Within r²SCAN, VMoB3 (Cmcm) is found to have a cell volume per atom of 8.8 Å3/atom.

Within PET-OMat-S (machine-learned potential), orthorhombic titanium palladium gallium antimonide Ti2Pd2GaSb (Pmm2) is found to have a cell volume per atom of 18.9 Å3/atom.

Within PBEsol, rhombohedral potassium silver chloride KAgCl3 (R-3c) ((0001) in-plane biaxial strain of +0.8%) is found to have a cell volume per atom of 24.9 Å3/atom.

SiGe (P4122) was studied in r²SCAN, where its cell volume per atom equals 21.3 Å3/atom.

monoclinic iron cobalt germanide FeCo2Ge4 (C2/m) ((001) in-plane biaxial strain of +1.6%) was studied in PBEsol, where its cell volume per atom equals 14.5 Å3/atom.

trigonal Bi2N2Pb3Sr3 (P-3m1) (P = 2 GPa) was studied in r²SCAN, where its cell volume per atom equals 26.8 Å3/atom.

TaC (P-62m) was studied in PET-MAD-S 1.6 (machine-learned potential), where its cell volume per atom equals 12.2 Å3/atom. Experimentally, TaC (Fm-3m) has a volume of 11.04 Å³/atom (diffraction).

Within PET-OMat-S (machine-learned potential), tetragonal GeIn2Te (I-42d) is found to have a cell volume per atom of 34.2 Å3/atom.

Within rev-vdW-DF2, Bi3InS6 (R3m) is found to have a cell volume per atom of 25.3 Å3/atom.

tetragonal AsTeU (P4/nmm) ((001) in-plane biaxial strain of +4.5%) was studied in MACE-MPA-0 (machine-learned potential), where its cell volume per atom equals 26.0 Å3/atom. Measurements on unstrained AsTeU (P4/nmm) find a volume of 25.36 Å³/atom (diffraction).

Within PBEsol, tetragonal intermetallic CrRh6Ru (P4/mmm) is found to have a cell volume per atom of 13.3 Å3/atom.

Within PBEsol, trigonal GeSiTa (P3_112) ([0001] axis strained uniaxially by -1.6%) is found to have a cell volume per atom of 14.9 Å3/atom.